compound	symmetry	system	method	remark	result	observed
K2NiF4-type ZrBa2O4	-	Si atom occupying an O lattice site (Si_O) (next to 1 Zr), sublattice concentration 1/20	TM	-	theoretical width of the largest electronic gap close to E_F 1.283 eV; theoretical gap between the highest occupied and lowest unoccupied levels 0.000 eV	-
glaserite-type LuRb3P2O8	-	-	HSE06	-	theoretical width of the largest electronic gap close to E_F 6.553 eV; theoretical gap between the highest occupied and lowest unoccupied levels 6.553 eV	-
scheelite-type calcium molybdate	I41/a, no. 88	Ti atom occupying a Ca lattice site (Ti_Ca), sublattice concentration 1/4	HSE06	-	theoretical width of the largest electronic gap close to E_F 2.077 eV; theoretical gap between the highest occupied and lowest unoccupied levels 0.000 eV; total spin moment m_s of the cell 2 Bohr magnetons; maximum site-projected spin moment 1.138 Bohr magnetons	undoped CaMoO4 (I41/a): band gap = 4.76 eV (single crystal, optical absorption edge)
FeVO4 (ferric vanadate)	Imma, no. 74	-	HSE06	-	theoretical width of the largest electronic gap close to E_F 2.238 eV; theoretical gap between the highest occupied and lowest unoccupied levels 2.238 eV; maximum site-projected spin moment 4.101 Bohr magnetons	FeVO4 (P-1): optical gap = 2.1 eV, ordered moment = 4.51 μB (for Fe, the largest of three sites, along the ellipse's major axis, at 2 K, by neutron diffraction)
KTaO3	C2/c	Ca substituting for K, 1 in 8	HSE06	-	theoretical width of the largest electronic gap close to E_F 3.425 eV; theoretical gap between the highest occupied and lowest unoccupied levels 1.561 eV; total spin moment m_s of the cell 1 Bohr magnetons; maximum site-projected spin moment 0.210 Bohr magnetons	KTaO3 (Pm-3m): band gap = 3.6 eV (n-type)
InRhZrMg	F-43m, no. 216	-	HSE06	-	theoretical width of the largest electronic gap close to E_F 0.762 eV; theoretical gap between the highest occupied and lowest unoccupied levels 0.762 eV	-
Na2H6N4C4O5F	Cm, no. 8	dopants close together	HISS	-	theoretical width of the largest electronic gap close to E_F 3.747 eV; theoretical gap between the highest occupied and lowest unoccupied levels 3.747 eV	-
In3Ga2Al3As8	Cm	S substituting for As (site 4 of 8), 1 in 24	HSE06	-	theoretical width of the largest electronic gap close to E_F 0.383 eV; theoretical gap between the highest occupied and lowest unoccupied levels 0.000 eV	-
Bi2Mg2NaRb	P4mm, no. 99	neutral Na monovacancy (V_Na), supercell of 24 atoms	r²SCAN	-	theoretical width of the largest electronic gap close to E_F 0.709 eV; theoretical gap between the highest occupied and lowest unoccupied levels 0.000 eV	-
LiNbO3-type ZnSnO3	R3c	Bi substituting for Zn, 1 in 8	HSE06	-	theoretical width of the largest electronic gap close to E_F 2.142 eV; theoretical gap between the highest occupied and lowest unoccupied levels 0.000 eV	undoped ZnSnO3 (R3c): band gap = 3.4 eV
Cd6Zn2SSe7	P3m1	neutral S-on-Se antisite (site 1 of 7), 48-atom cell	LDA	-	theoretical width of the largest electronic gap close to E_F 0.487 eV; theoretical gap between the highest occupied and lowest unoccupied levels 0.487 eV	-
Zn3Cd2SSe4	R3m, no. 160	-	SOGGA	-	theoretical width of the largest electronic gap close to E_F 0.788 eV; theoretical gap between the highest occupied and lowest unoccupied levels 0.788 eV	-
Sn3HfS8	Pm, no. 6	In atom occupying a Sn lattice site (In_Sn) (site 2 of 3), sublattice concentration 1/6	rVV10	-	theoretical width of the largest electronic gap close to E_F 0.327 eV; theoretical gap between the highest occupied and lowest unoccupied levels 0.000 eV	-
BiPO4 (bismuth(III) phosphate)	Cmcm, no. 63	Se atom occupying an O lattice site (Se_O) (site 2 of 2), 6.25% Se-doped	PBEsol	-	theoretical width of the largest electronic gap close to E_F 3.134 eV; theoretical gap between the highest occupied and lowest unoccupied levels 3.134 eV	undoped BiPO4 (P21/c): band gap = 3.92 eV (powder, diffuse reflectance)
Na4NiTeO6	P-1	neutral O vacancy (site 3 of 6), 48-atom cell	DD-RSH-CAM	-	theoretical width of the largest electronic gap close to E_F 4.501 eV; theoretical gap between the highest occupied and lowest unoccupied levels 4.501 eV; total spin moment m_s of the cell 8 Bohr magnetons; maximum site-projected spin moment 1.828 Bohr magnetons	-
Sr2OTe	Cmcm	-	HSE06	-	theoretical width of the largest electronic gap close to E_F 2.290 eV; theoretical gap between the highest occupied and lowest unoccupied levels 2.290 eV	-
CoCrO4	C2/c	-	B1WC	-	theoretical width of the largest electronic gap close to E_F 1.401 eV; theoretical gap between the highest occupied and lowest unoccupied levels 1.401 eV; maximum site-projected spin moment 2.630 Bohr magnetons	-
BiLaO3	R-3, no. 148	neutral Bi-on-La antisite defect (Bi_La), supercell of 30 atoms	GW (G0W0 from r2SCAN)	-	theoretical width of the largest electronic gap close to E_F 3.401 eV; theoretical gap between the highest occupied and lowest unoccupied levels 3.401 eV	-
CrScMgS4	Imma, no. 74	-	HSE06	-	theoretical width of the largest electronic gap close to E_F 2.289 eV; theoretical gap between the highest occupied and lowest unoccupied levels 2.289 eV; maximum site-projected spin moment 2.986 Bohr magnetons	-
ZnBa3N2O	P4/mmm, no. 123	-	M08-SO	-	theoretical width of the largest electronic gap close to E_F 3.101 eV; theoretical gap between the highest occupied and lowest unoccupied levels 3.101 eV	-
monoclinic wolframite scandium niobate	-	-	DD-PBE0	-	theoretical width of the largest electronic gap close to E_F 5.508 eV; theoretical gap between the highest occupied and lowest unoccupied levels 5.508 eV	band gap = 4.8 eV (monoclinic wolframite-type, powder, UV-vis diffuse reflectance)
ZnAg2GeS4	Pmn21, no. 31	Sb atom occupying a Zn lattice site (Sb_Zn), sublattice concentration 1/4	r2SCAN+SOC	-	theoretical width of the largest electronic gap close to E_F 0.807 eV; theoretical gap between the highest occupied and lowest unoccupied levels 0.000 eV	undoped ZnAg2GeS4 (tetragonal, I-42m): band gap = 2.5 eV
TiSi3O8	P3, no. 143	-	r2SCAN+D3(BJ)	-	theoretical width of the largest electronic gap close to E_F 4.786 eV; theoretical gap between the highest occupied and lowest unoccupied levels 4.786 eV	-
Cd3PbS4	Pm, no. 6	neutral Cd-on-Pb antisite defect (Cd_Pb), supercell of 32 atoms	PBEsol	-	theoretical width of the largest electronic gap close to E_F 1.046 eV; theoretical gap between the highest occupied and lowest unoccupied levels 1.046 eV	-
chalcopyrite copper gallium telluride	-	Ru atom occupying a Ga lattice site (Ru_Ga), sublattice concentration 1/10	HSE06	doubtful	theoretical width of the largest electronic gap close to E_F 0.338 eV; theoretical gap between the highest occupied and lowest unoccupied levels 0.338 eV	CuGaTe2 (I-42d): band gap = 1.24 eV (300 K, p-type)
ordered SnS1.6Se0.4	P-3m1, no. 164	neutral S-on-Se antisite defect (S_Se), supercell of 45 atoms	HSE06+D3(BJ)	-	theoretical width of the largest electronic gap close to E_F 1.539 eV; theoretical gap between the highest occupied and lowest unoccupied levels 1.539 eV	undoped SnS1.6Se0.4 (alloy, P-3m1): optical gap = 1.9 eV (300 K, piezoreflectance)
NaO2Br	P21/c, no. 14	Cl atom occupying a Br lattice site (Cl_Br), 25% Cl-doped	HSE06	-	theoretical width of the largest electronic gap close to E_F 3.741 eV; theoretical gap between the highest occupied and lowest unoccupied levels 3.741 eV	-
TaCrCa2O6	C2/m, no. 12	neutral Cr-on-Ca antisite defect (Cr_Ca), supercell of 40 atoms	HSE06	not the ground state	theoretical width of the largest electronic gap close to E_F 3.066 eV; theoretical gap between the highest occupied and lowest unoccupied levels 3.066 eV; total spin moment m_s of the cell 16 Bohr magnetons; maximum site-projected spin moment 3.331 Bohr magnetons	-
beta-yttrium pyrosilicate	C2/m, no. 12	Ru atom occupying a Si lattice site (Ru_Si), 25% Ru-doped	DD-r2SCANH	-	theoretical width of the largest electronic gap close to E_F 4.857 eV; theoretical gap between the highest occupied and lowest unoccupied levels 4.857 eV	-
FrK2As	Fm-3m	Se substituting for As, 1 in 8	HSE06	-	theoretical width of the largest electronic gap close to E_F 0.820 eV; theoretical gap between the highest occupied and lowest unoccupied levels 0.000 eV	-
Ca3AsClBr2	P4/mmm, no. 123	-	HSE06	-	theoretical width of the largest electronic gap close to E_F 2.546 eV; theoretical gap between the highest occupied and lowest unoccupied levels 2.546 eV	-
ThS2 (thorium(IV) sulfide)	Fm-3m, no. 225	neutral Th self-interstitial (Th_i), supercell of 48 atoms	N12	-	theoretical width of the largest electronic gap close to E_F 1.504 eV; theoretical gap between the highest occupied and lowest unoccupied levels 0.844 eV	-